Computed values

crystal; space group; functional; volume [Å³/atom]; experimental value
ordered W0.5Mo0.5; Cmmm, No. 65; PBE; 16.0; -
NiCoSi4; R-3m, No. 166; PET-OMat-S (machine-learned potential); 13.0; -
CoSi2; P4/mmm, No. 123; PBEsol; 12.3; CoSi2 (Fm-3m): volume 12.87 Å³/atom (diffraction)
W3HfO8; Pmmm, No. 47; PBEsol; 11.4; -
Ag5CuSn6; R-3; PET-OMAD-S (machine-learned potential); 21.8; -
rutile-type PdF2; -; PBEsol; 13.5; volume 13.64 Å³/atom (diffraction)
zinc-blende HgSe; -; Stillinger-Weber (force field); 28.1; volume 27.98 Å³/atom (diffraction)
Ge5Si2C; P3m1, No. 156; PET-OMAD-S (machine-learned potential); 19.1; -
Bi5SbTe9; Cm, No. 8; PET-MAD-S 1.6+D3(BJ) (machine-learned potential); 34.7; -
ordered HgTe0.5Se0.5; P-4m2, No. 115; PBEsol; 31.8; -
Au2O3; Fdd2; MACE-MPA-0+D3(BJ) (machine-learned potential); 13.6; volume 12.95 Å³/atom (diffraction)
HfAl; P-6m2; SevenNet-0 (machine-learned potential); 19.6; -